Q: What does r2SCAN meta-GGA give for triclinic MgCdHg3ZnTe6 (P1, triclinic) (+3.6% [010] uniaxial strain)?
A: The longest Mg–X distance (X = first-shell neighbor) is 2.808 Å and the strain averaged over the two transverse directions is -1.138 %.

Q: What does HSE06 hybrid DFT give for tetragonal ScYN2 (P4/mmm, tetragonal)?
A: The calculated E_gap is 0.95 eV.

Task: estimate the SevenNet-l3i5+D3(BJ) (machine-learned potential) result for ScInGa2O6 (P-3m1).
Answer: atomic volume 11.4 Å³/atom

Q: What does DFT-LDA give for tetragonal Ta2O5 (I4/mmm, tetragonal)?
A: The atomic volume is 18.5 Å³/atom.
In experiments on Ta2O5 (Pmmm), the volume is 12.73 Å³/atom (diffraction).

Task: estimate the PET-OMat-S (machine-learned potential) result for rhombohedral Be3MgS2Se2 (R3m, rhombohedral).
Answer: bulk elastic modulus 68 GPa

Task: estimate the PBE+D3(BJ) result for In4P3As (Cm).
Answer: direction-averaged hole mass m_h (harmonic mean) 0.074 m_0

Task: estimate the DFT (PBE) result for HgFeAl4Se8 (F-43m).
Answer: atomic volume 22.8 Å³/atom

Task: estimate the DFT (PBEsol) result for hexagonal Pd3Ni3GeSi2 (P-6, hexagonal) ((0001) in-plane biaxial strain of -1%).
Answer: N(E) within ~0.2 eV of E_F 0.256 states/eV per atom, strain energy 1.292 meV atom⁻¹ and mean in-plane stress (negative in compression) -1.299 GPa